Simulation summary

At the r2SCAN+U level, Ni6(P3O10)(P2O7)2 in P2_1/m, #11 shows an atomic volume of 11.2 Å³/atom.
According to r²SCAN, Sc2Zn3Al3 in Pmmm, #47 has an atomic volume of 16.7 Å³/atom.
According to r²SCAN, K2PuHfO6 in Fm-3m, #225 has an atomic volume of 14.3 Å³/atom.
At the r2SCAN+U level, LiCaCoF6 in C2/c, #15 shows an atomic volume of 12.2 Å³/atom.
At the r²SCAN level, Hg3(AsO4)Cl in P213 shows an atomic volume of 16.8 Å³/atom. Measurements on it find a volume of 16.34 Å³/atom (diffraction).
At the r2SCAN+U level, Co15O28 in P-1, #2 shows an atomic volume of 10.4 Å³/atom.
At the r²SCAN level, Ba3Ag9Zn2 in Immm, #71 shows an atomic volume of 24.6 Å³/atom.
According to r²SCAN, NaCu4O(PO4)2Cl in P2_1/c, #14 has an atomic volume of 12.3 Å³/atom.
According to r²SCAN, Cu2ZrTeS2 in C2/m, #12 has an atomic volume of 22.7 Å³/atom.
At the r2SCAN+rVV10 level, RbAgZnCl4 in P2_1/m, #11 shows an atomic volume of 25.8 Å³/atom.
According to r²SCAN, PtAlO2 in R-3m has an atomic volume of 10.4 Å³/atom.
At the r²SCAN level, Ti5Ta4Nb2 in P-1, #2 shows an atomic volume of 17.7 Å³/atom.